Formula; Space group; System; measured; Theory; Remark; Result
orthorhombic CdCu2GeSe2Te2; #42; -1.6% uniaxial strain along [100]; -; r2SCAN; -; "largest Te–ligand distance in the first coordination shell 2.807 Å; mean transverse normal strain 0.526 %"
B-V2O5; C2/c; -; V2O5 (phase not stated): optical gap 2.2 eV (undoped); GW (G0W0 from r2SCAN); -; theoretical VBM–CBM gap 2.36 eV
monoclinic In3Pt7; #12; +1.6% uniaxial strain along [010]; -; SevenNet-0 (machine-learned potential); -; mean atomic volume 17.0 Å³/atom
orthorhombic GaPdSc; #62; -; -; WC; -; mean density of states in a window of roughly ±0.4 eV centred on E_F 0.541 states/eV per atom
HfSe3; Cmcm; +1% biaxial strain in the (010) plane, other dimensions held; -; HSE06+D3; -; "theoretical minimum direct band gap 1.284 eV; energy difference ΔE with respect to the unstrained lattice 1.909 meV/atom; average in-plane normal stress (+ tensile, − compressive) 1.320 GPa"
tetragonal HfSi4TiZr4; #83; -; -; PBEsol; -; mean atomic volume 17.6 Å³/atom
tetragonal As2CdGe; #115; -; As2CdGe (I-42d): bulk modulus 70 GPa; PBEsol; -; incompressibility 59 GPa
monoclinic Cr2S6Ti; #12; -0.75% uniaxial strain along [010]; -; r2SCAN+rVV10; -; "mean density of states in a window of roughly ±0.2 eV centred on E_F 0.390 states/eV per atom; DOS spin polarization near E_F 53.43 %; largest atomic spin magnetic moment 2.523 μ_B; energy difference ΔE with respect to the unstrained lattice 0.357 meV/atom; longitudinal stress in uniaxial tension (+) or compression (−) -0.865 GPa"
Fe5Co4Pt; P4/mmm; +2.4% uniaxial strain along [001]; -; LDA; -; "mean density of states in a window of roughly ±0.2 eV centred on E_F 0.858 states/eV per atom; DOS spin polarization near E_F -58.49 %; largest atomic spin magnetic moment 2.800 μ_B"
trigonal BiBr6CsGe; #149; -; -; PBEsol; -; incompressibility 11 GPa
rhombohedral Cd3STe4Zn2; #160; -; -; Stillinger-Weber (force field); without LO-TO splitting; highest Γ-point phonon frequency 363 cm^-1
orthorhombic Al3Co3Li3Nb2Ta; #44; Imm2 order with 33% unlike pairs; -; r2SCAN; -; magnetic moment 0.01 μB/atom
NiTeMoO6; P21212; -; -; HSE06; not the ground state; largest atomic spin magnetic moment 1.758 μ_B
rhombohedral PtS7Sn3Te; #160; +3% uniaxial strain along [0001]; -; r2SCAN; -; theoretical minimum direct band gap 0.743 eV
cubic F6In2MnZn; #225; -2% uniaxial strain along [110]; -; PBEsol; -; "density 5.383 g/cm³; average distance from each atom to its closest neighbor 2.219 Å; min. Zn–1NN distance 2.041 Å; largest Zn–ligand distance in the first coordination shell 2.063 Å; mean transverse normal strain 0.753 %"
orthorhombic BaO6Ru2Sr; #44; -0.75% uniaxial strain along [001]; -; MS-PBEl; -; theoretical VBM–CBM gap 0.00 eV
orthorhombic CrHf2MoN2; #38; -; -; PBEsol; -; "aggregate shear-wave velocity V_S 2.838 km s⁻¹; Debye temperature derived from elastic moduli 403.9 K"
tetragonal CoFe4Ge2Ir; #115; -; -; PBEsol; -; "cell length a 4.030 Å; cell length c 5.837 Å; density 10.86 g/cm³; average distance from each atom to its closest neighbor 2.464 Å"
Mo2WAl; P4/mmm; -; -; PET-MAD-S 1.6 (machine-learned potential); -; "single-crystal elastic constant C44 83.97 GPa; ν_VRH 0.340; longitudinal acoustic velocity (polycrystalline average) 5.340 km s⁻¹; aggregate shear-wave velocity V_S 2.631 km s⁻¹; Debye temperature derived from elastic moduli 353.8 K"
tetragonal NiSb2U; #129; -; -; r2SCAN+SOC; not the ground state; "mean density of states in a window of roughly ±0.2 eV centred on E_F 0.805 states/eV per atom; largest atomic spin magnetic moment 2.082 μ_B; magnitude of the largest atomic orbital magnetic moment 1.230 μ_B"
LaRhNiSnSb; P4/nmm; -; -; r2SCAN; -; heat of formation -0.82 eV atom⁻¹
PbSi4O9; C2; -; -; PBEsol; -; Debye temperature derived from elastic moduli 569.6 K
orthorhombic Rh5Sn3; #65; -3.6% biaxial strain in the (001) plane; -; PET-MAD-S 1.6 (machine-learned potential); -; mean atomic volume 15.4 Å³/atom
tetragonal O6RuScSr2; #123; -; -; PBEsol; -; mean density of states in a window of roughly ±0.2 eV centred on E_F 0.650 states/eV per atom
NaBa2Sr2B3N6; Fmmm; -; -; PBEsol; -; electron band mass 0.38 m0
K5AgO2Po; P4/mmm; -; -; PET-MAD-S 1.6 (machine-learned potential); without LO-TO splitting; highest Γ-point phonon frequency 534 cm^-1
trigonal Cd4STe3; #156; -; -; Stillinger-Weber (force field); -; incompressibility 47 GPa
triclinic CGeSi6Sn4; #1; at 6 GPa; -; r2SCAN; -; "cell length a 5.507 Å; b lattice parameter 6.738 Å; cell length c 7.845 Å; density 4.792 g/cm³; average distance from each atom to its closest neighbor 2.233 Å; min. Si–1NN distance 1.924 Å"
hexagonal NbSe6Te2W3; #187; +1.6% uniaxial strain along [1-100]; -; r2SCAN+D3(BJ); -; theoretical VBM–CBM gap 0.00 eV
tetragonal AsTeU; #129; +4.5% biaxial strain in the (001) plane; unstrained AsTeU (I4/mmm): saturation moment per atom 0.43 μB (magnetization); MS0; -; magnetic moment 0.80 μB/atom
orthorhombic CuInSe4Sn; #74; -; -; WC; -; mean atomic volume 23.8 Å³/atom
orthorhombic AgAuBr6Na8; #71; -; -; PET-OMAD-S (machine-learned potential); -; heat of formation -1.16 eV atom⁻¹